First-principles data

[r2SCAN+U] CuCoScF7 [P1, no. 1] (remark: the magnetic order is undecided): net spin moment = 0.07 μB per atom
[r2SCAN] Ni3B7O13Br [F-43c]: net spin moment = 0.00 μB per atom
[r2SCAN+U] FeVO4 [P-421m]: net spin moment = 0.00 μB per atom
[r2SCAN+rVV10] marcasite-type CrSb2: net spin moment = 0.00 μB per atom [measured: CrSb2 (I4/mcm): saturation moment per atom 0.4 μB (saturation moment)]
[r2SCAN+rVV10] Hg4SiO4 [C2/c, no. 15]: net spin moment = 0.00 μB per atom
[r2SCAN] Ti15MnC13 [R3m]: net spin moment = 0.00 μB per atom
[r2SCAN] Ba8Ta7O24 [P3m1, no. 156]: net spin moment = 0.00 μB per atom
[r2SCAN+rVV10] Fe3CoGe2 [P3m1, no. 156]: net spin moment = 1.39 μB per atom